Calculations on Mg3BN3 (No. 123) (biaxially strained by +0.75% in the (100) plane) with evGW@r2SCAN yield a calculated direct band gap of 2.302 eV.
Calculations on X2-Y2SiO5 (C2/c) (-1% biaxial strain in the (001) plane) with HSE06 hybrid DFT yield a calculated direct band gap of 6.580 eV. In experiments on unstrained Y2SiO5 (C2/c), the optical gap is 6.69 eV (8 K).
Calculations on MoSe2 (No. 187) (at a pressure of 1.5 GPa) with HSE06+D3 yield a calculated direct band gap of 2.064 eV and a median energy of optical excitations of 4.855 eV. In the lab, MoSe2 (P63/mmc) at ambient pressure shows a smallest direct gap of 1.47 eV (single crystal, optical absorption).
Calculations on PbHSeBr (No. 186) with revTPSS yield a calculated direct band gap of 2.898 eV.
Calculations on TaCdZnN3 (No. 8) with B3PW91 yield a calculated direct band gap of 3.344 eV and a median energy of optical excitations of 7.549 eV.
Calculations on Bi4Sc2Ba3 (No. 12) with HSE06 hybrid DFT yield a calculated direct band gap of 1.024 eV.
Calculations on C10H7F2N3O (No. 2) (at a pressure of 0.5 GPa) with HSE03 yield a calculated direct band gap of 4.144 eV.
With GW (G₀W₀@PBEsol), we obtain for Zn4SiGe3O12 (Cm) (+3% biaxial strain in the (010) plane) a calculated direct band gap of 5.387 eV.
Calculations on Al5GaP6 (No. 157) (-0.5% [11-20] uniaxial strain) with HSE06@PBE yield a calculated direct band gap of 2.889 eV.
With PBE0, we obtain for YBa4SbS8 (No. 65) a calculated direct band gap of 1.978 eV.
Calculations on Li4SiGeS6 (No. 8) (+3% biaxial (001) strain at constant perpendicular cell length) with r2SCAN meta-GGA yield a calculated direct band gap of 1.671 eV.
Calculations on BSe (P-3m1) with revM11 yield a calculated direct band gap of 8.680 eV and a median energy of optical excitations of 12.14 eV.
Calculations on SnSi3O8 (C2) (+4.5% biaxial strain in the (001) plane, other dimensions held) with HSE06@PBE (remark: doubtful: the cells may differ in a second way, such as a distortion that only some of them made, so their differences needn't come from the stated change) yield a calculated direct band gap of 5.534 eV.
With HSE06+D3, we obtain for C52H32N6 (No. 2) a calculated direct band gap of 2.397 eV.
Calculations on SiSe2 (P21/c) (-2% uniaxial strain along [010]) with r2SCAN meta-GGA yield a calculated direct band gap of 2.571 eV.
With HSE06 hybrid DFT, we obtain for Ca4Cs4AsPSb2 (No. 39) a calculated direct band gap of 2.342 eV.
Calculations on bismuthinite (Bi2S3) (biaxially strained by +1.5% in the (100) plane) with CAM-B3LYP yield a calculated direct band gap of 4.604 eV. When Bi2S3 (Pnma) is measured, the smallest direct gap is 1.7 eV (electrodeposited film).
Calculations on MgCd2HgTe4 (P3m1) with TASK yield a calculated direct band gap of 1.303 eV.
Calculations on Li2Ba2SbBi (No. 187) (+1.5% [0001]/[11-20] shear strain) with HSE06 hybrid DFT yield a calculated direct band gap of 1.316 eV, a hole effective mass m_h* harmonically averaged over directions of 0.215 m_0, a strain energy of 0.603 meV per atom and a τ_shear of 0.384 GPa.
With r2SCAN meta-GGA, we obtain for SnPb7S6Se2 (No. 10) (biaxially strained by +3% in the (100) plane) a calculated direct band gap of 0.276 eV.
With DFT (PBEsol), we obtain for CsAu (Pm-3m) (at 2 GPa) a calculated direct band gap of 0.978 eV.
With HSE06 hybrid DFT, we obtain for LiK2Rb3Sb2 (No. 166) a calculated direct band gap of 1.328 eV and a hole effective mass m_h* harmonically averaged over directions of 1.208 m_0.
With DD-RSH-CAM, we obtain for ZnRb2H4 (No. 139) a calculated direct band gap of 4.308 eV.
With r2SCAN meta-GGA, we obtain for KO3Br (P21/m) (on the lattice of KO3Cl) a calculated direct band gap of 4.692 eV.
With LAK, we obtain for InY3S6 (No. 36) (-1.5% [100] uniaxial strain) a calculated direct band gap of 2.820 eV.
With HSE06 hybrid DFT, we obtain for Al6C3N2 (No. 166) (at a pressure of 6 GPa) a calculated direct band gap of 1.084 eV.
With r2SCAN+D3(BJ), we obtain for InGaS3 (Cmc21) (+1% uniaxial strain along [001], other dimensions held) a calculated direct band gap of 2.323 eV. Experiment gives unstrained InGaS3 (P61) a band gap of 2.73 eV (imaging spectroscopic ellipsometry).
With DFT-LDA, we obtain for C8H14O4 (No. 1) (at a pressure of 1 GPa) a calculated direct band gap of 4.955 eV.
With r2SCAN+D3(BJ), we obtain for C10H4Br2N4S4 (No. 14) (at a pressure of 4 GPa) a calculated direct band gap of 1.346 eV.
Calculations on Na2H4ScO4Cl (No. 129) (with the lattice vectors of Na2H4AlO4Cl) with DD-r2SCANH yield a calculated direct band gap of 8.709 eV.
Calculations on ZnAg2Br4 (No. 39) with HSE06 hybrid DFT yield a calculated direct band gap of 2.643 eV.
With HSE03, we obtain for TiSi2C3 (No. 156) (at a pressure of 6 GPa) a calculated direct band gap of 2.038 eV.